NiPtFe2 [No. 47], +3% equibiaxial strain in (010)
functional: GGA-PBEsol
net magnetic moment: 1.6 μB/atom

VInTe4 [No. 10], +2.25% equibiaxial strain in (001)
functional: LDA
calculated band gap: 0.0 eV

Zr2PbCaO6 [No. 38]
functional: GGA-PBEsol
density: 6.349 g/cm³
mean distance to the nearest neighbour: 2.111 Å
lattice constant a: 4.080 Å
lattice constant b: 8.090 Å
lattice constant c: 8.331 Å
shortest distance from Pb to another atom: 2.411 Å

ordered Ga0.75Al0.25As [No. 156]
functional: SevenNet-0 (machine-learned potential)
volume: 24 Å³/atom

molybdenum monocarbide [No. 216], using the TaC cell parameters
functional: GGA-PBEsol
calculated band gap: 0.0 eV
experiment: unstrained MoC (NaCl type, Fm-3m): band gap = 0 eV (a metal, no gap)

ThCN [No. 12]
functional: GGA-PBEsol
static dielectric constant: 20

LiCu2Ni [No. 123]
functional: r²SCAN
lowest optical phonon at the zone centre (negative if imaginary): 169.5 cm⁻¹

MnP-type palladium monogermanide, -1% equibiaxial strain in (010)
functional: PET-MAD-S 1.6 (machine-learned potential)
volume: 16 Å³/atom
experiment: unstrained PdGe (Pnma): volume = 15.75 Å³/atom (diffraction)

zinc(II) chloride [No. 164]
functional: LDA
volume: 20 Å³/atom
experiment: ZnCl2 (P21/c): volume = 25.10 Å³/atom (diffraction)

SnGeSTe [No. 160], (0001)-plane biaxial strain: -3.6%, cell clamped out of plane
functional: GGA-PBEsol
mean in-plane stress, positive in tension: -5.225 GPa

cadmium indium selenide [No. 111], (001)-plane biaxial strain: +1%, cell clamped out of plane
functional: r²SCAN
mean distance to the nearest neighbour: 2.628 Å
shortest distance from Cd to its first shell of neighbours: 2.670 Å
longest distance from Cd to its first shell of neighbours: 2.670 Å

MoHf3N2 [No. 38], uniaxial [001] strain of +2.4%
functional: GGA-PBE
density of states within about 0.2 eV of the Fermi level: 0.530 states/eV per atom
energy relative to the unstrained cell: 8.297 meV/atom
uniaxial stress, positive in tension: 7.582 GPa

KHgCO3F [P-6m2]
functional: PET-OMat-S (machine-learned potential)
elastic constant C44: 13.25 GPa
Poisson's ratio (Hill average): 0.360
longitudinal speed of sound in a polycrystal: 3.905 km/s
transverse speed of sound in a polycrystal: 1.828 km/s
elastic Debye temperature: 245.5 K

4H-carborundum, at 9 GPa
functional: GGA-PBEsol
lowest optical phonon at the zone centre (negative if imaginary): 188.2 cm⁻¹
mean electronic relative permittivity: 7.065
experiment: SiC (4-layer polytype, P63mc) at ambient pressure: electronic permittivity = 6.78 (along c, fit to measured refractive indices)

B2 MnAu [No. 221]
functional: rVV10
remark: not the ground state
elastic constant C12: 103.7 GPa
elastic constant C44: 60.27 GPa
largest spin moment on one atom: 3.885 μB
Poisson's ratio (Hill average): 0.370
longitudinal speed of sound in a polycrystal: 3.521 km/s
transverse speed of sound in a polycrystal: 1.600 km/s
experiment: MnAu (CsCl type, tetragonally distorted at room temperature, P4/mmm): ordered moment = 4.6 μB (for Mn, extrapolated to 0 K)

strontium aluminum tantalate [No. 123]
functional: SevenNet-l3i5 (machine-learned potential)
volume: 12 Å³/atom

Sn2SiGe7C10 [C2], +1.5% shear strain between [100] and [001]
functional: r²SCAN
hole mass (harmonic mean over directions): 0.358 m_e

ordered Zr0.5Ti0.5N [No. 12], R-3m-type ordering
functional: PET-OMat-S (machine-learned potential)
energy relative to the C2/m order: 0.495 meV/atom

ordered Ge0.2Si0.8C [No. 82]
functional: HSE06@PBE
calculated smallest direct gap: 3.002 eV

ordered Ge0.5Si0.5O2 [No. 109], uniaxial strain ∥ [001]: +2.25%, transverse dimensions constant
functional: PBE0@PBE
calculated smallest direct gap: 5.307 eV

beryllium dichloride [No. 164], uniaxial [1-100] strain of +0.8%
functional: PBE+D3(BJ)
volume: 17 Å³/atom
experiment: unstrained BeCl2 (Ibam): volume = 22.58 Å³/atom (diffraction)

gallium bismide [No. 123]
functional: PET-MAD-S 1.6 (machine-learned potential)
elastic constant C11: 84.38 GPa
elastic constant C12: 45.39 GPa
elastic constant C13: 39.99 GPa
elastic constant C33: 48.77 GPa
elastic constant C44: 11.69 GPa

CuCo [No. 25], +0.75% equibiaxial strain in (001)
functional: GGA-PBE
density of states within about 0.2 eV of the Fermi level: 1.073 states/eV per atom
spin polarisation near the Fermi level: -68.70 %
largest spin moment on one atom: 1.583 μB

GaCoMnNb [No. 216]
functional: GGA-PBE
remark: doubtful: it includes the strain energy of another functional's geometry
formation energy: -0.2 eV/atom